Formula & Symmetry & System & Functional & net magnetization [μ_B/atom] & measured \\
\hline
Cu$_{5}$Co$_{2}$(101) & I4/mmm, #139 & 10.0 Å thick & DFT-r2SCAN & 0.5 & - \\
PuSb & Fm-3m & - & DFT-r2SCAN & 2.5 & saturation moment per atom 0.34 μB (single crystal, 5 K, SQUID magnetization) \\
GdRhSi & Pnma & (110) surface, 7.3 Å film & DFT-r2SCAN & 2.5 & - \\
Co$_{3}$FeY$_{2}$(10$\bar{1}$0) & P6$_{3}$/mmc, #194 & 8.8 Å thick & DFT-r2SCAN & 1.0 & - \\